- InSb<sub>2</sub>Te<sub>3</sub>Se (space group Pm): MS1 (remark: doubtful: it includes the strain energy of another functional's geometry) enthalpy of mixing ΔH<sub>mix</sub> from the R-3m end members InSb<sub>2</sub>Te<sub>4</sub> and InSb<sub>2</sub>Se<sub>4</sub> 6.724 meV atom⁻¹
- In<sub>2</sub>Au<sub>3</sub>Pd<sub>4</sub> (space group C2/m): HSEsol DOS near E<sub>F</sub> (about ±0.4 eV) 0.246 states/eV per atom
- CoIr<sub>3</sub> (100) surface (space group I4/mmm), t<sub>film</sub> = 7.5 Å: DFT (PBEsol) net spin moment 0.46 μB/atom
- Pd<sub>3</sub>Pt<sub>4</sub>Mn (space group I4/mmm), neutral v<sub>Mn</sub> defect, 32-atom host supercell, chemical potentials taken from the elemental phases: DFT (r2SCAN) defect formation enthalpy ΔH<sub>f</sub> 2.98 eV
- hafnon (hafnium silicate): DFT (LDA) formation enthalpy -3.64 eV/atom; vs experimental value: formation enthalpy -2050 kJ/mol (powder, 298 K, drop solution calorimetry)
- Ba2PtAl (space group R3m): PET-MAD-S 1.6 (machine-learned potential) lowest zone-center optical phonon frequency (negative if imaginary) 49.82 cm-1
- Ca3Al3Si2NbO14 (space group P321), Pb substituting for Al, 1 in 6: r2SCAN+rVV10 ΔE<sub>sub</sub> 7.48 eV
- strontium lanthanum gallate (100) surface (space group I4mm), t<sub>film</sub> = 9.6 Å: DFT (PBEsol) γ<sub>surf</sub> 1.14 J m⁻²